formula	symmetry	case	functional	remark	result	lab value
clinohedrite (CaH₂O₅SiZn)	-	-	evGW@r²SCAN	-	theoretical width of the largest electronic gap close to E_F 7.285 eV; theoretical highest occupied to lowest unoccupied eigenvalue gap 7.285 eV	-
ordered Mg₀.₅Zn₀.₅S₀.₇₅Te₀.₂₅	P3m1	neutral fluorine interstitial defect (Fᵢ), 32 atoms/cell	MS-B86bl	doubtful: the moment doesn't fit the electron count, so bands are partly filled on this k-mesh	net μ_spin per cell 0.556 Bohr magnetons; highest spin moment of any atom 0.121 Bohr magnetons	-
GaLa₂Te(001) surface	Cmcm	slab thickness = 17.4 Å	r²SCAN+SOC	-	electron work function 2.76 eV	-
double perovskite Ca₂FeO₆Os	-	-	DFT (r2SCAN)	-	length of lattice vector a 5.391 Å; lattice parameter b 5.531 Å; lattice parameter c 9.382 Å; crystallographic density D_x 6.122 g/cm³; mean distance to the closest neighbouring atom 2.042 Å; β (conventional cell) 125.0 deg	a = 5.393, b = 5.508 Å (on the paper's own axes)
ordered Hf₀.₂₅Zr₀.₇₅Sb₀.₅As₀.₅	P3m1	bismuth replacing arsenic (BiAs) (next to 6 Zr), 1/8 substitution	DFT (r2SCAN)	-	DOS near E_F (about ±0.4 eV) 0.337 states/eV per atom	-
ordered Hf₀.₅Zr₀.₅B₂	P6/mmm	-	MACE-MPA-0 (machine-learned potential)	-	bulk elastic modulus 246 GPa	-
GeHf₂	I4/mcm	copper replacing germanium (CuGe), 1/8 substitution	DFT (r2SCAN)	-	energy of substitution 1.99 eV	-
Rb2Sb2Al2O7	P-3m1	Cl substituting for O (5-fold site), 1 in 14	r²SCAN+D4	doubtful: it includes the strain energy of another functional's geometry	energy of substitution 2.82 eV	-
Ag₃Cu	P6̄m2	platinum replacing copper (PtCu), 1/9 substitution	PET-OMat-S (machine-learned potential)	-	energy of substitution -0.48 eV	-
Fe	Fm3̄m	-	DFT (PBEsol)	-	length of lattice vector a 3.425 Å; crystallographic density D_x 9.229 g/cm³; mean distance to the closest neighbouring atom 2.422 Å; shortest interatomic distance 2.422 Å	a = 3.6 Å (γ (fcc), high-temperature phase); Fe (Im-3m): density = 7870 kg/m³ (at STP)
HfZrTi4N6	P3m1	O substituting for N (site 2 of 6), 1 in 24	DFT (r2SCAN)	-	DOS near E_F (about ±0.4 eV) 0.393 states/eV per atom	-
B₁₂Tb	Fm3̄m	-	hybrid DFT (HSE06)	doubtful: the run may have ended in a false, metastable or unconverged electronic or spin state	DOS near E_F (about ±0.4 eV) 0.188 states/eV per atom; highest spin moment of any atom 6.340 Bohr magnetons	-
Nb₆Ru₇	R3̄m	-	DFT (PBEsol)	-	E_form -0.13 eV/atom	-
Ga2SeS	R-3m	neutral Ga vacancy (next to 1 Ga and 3 Se), 32-atom cell	rVV10	-	theoretical highest occupied to lowest unoccupied eigenvalue gap 0.000 eV	-
tilasite (AsCaFMgO₄)	-	sodium replacing calcium (NaCa), 1/4 substitution	DFT (r2SCAN)	-	energy of substitution 5.81 eV	-
Cl₂IK₃(112̄0) surface	P3̄m1	slab thickness = 6.9 Å	r²SCAN+D3(BJ)	-	surface energy σ 0.32 J m⁻²	-
ordered Zn₀.₅Cd₀.₂₅Hg₀.₂₅Te₀.₂₅Se₀.₇₅	Cm	-	DFT (PBEsol)	-	theoretical energy gap 0.26 eV	-
CaZn2GaAl	I-4m2	(100) surface, 10.1 Å film	EV93	-	theoretical energy gap 0.00 eV	-
ordered LiBr₀.₅I₀.₅	Cm	chlorine replacing bromine (ClBr) (site 1 of 2), 1/12 substitution	MACE-MPA-0 (machine-learned potential)	-	energy of substitution -0.43 eV	-
AuBa₂P(110) surface	Fm3̄m	slab thickness = 11.0 Å	HSE03	doubtful: it includes the strain energy of another functional's geometry	surface energy σ 0.49 J m⁻²	-
Cd₂Se₂TeZn	Cm	-	hybrid DFT (HSE06)	-	theoretical energy gap 0.83 eV	-
As₂GeZn	P4̄m2	silicon replacing germanium (SiGe), 1/8 substitution	HSE12	-	DOS near E_F (about ±0.4 eV) 0.012 states/eV per atom	-
Ba₂Rh₂Zn(112̄0) surface	R3̄m	slab thickness = 4.4 Å	DFT (PBEsol)	-	surface energy σ 0.68 J m⁻²	-
Ca2Pt3InGa4	P-4m2	neutral Pt vacancy (8-fold site), 30-atom cell, from the pure elements	DFT (PBEsol)	-	formation enthalpy 1.80 eV	-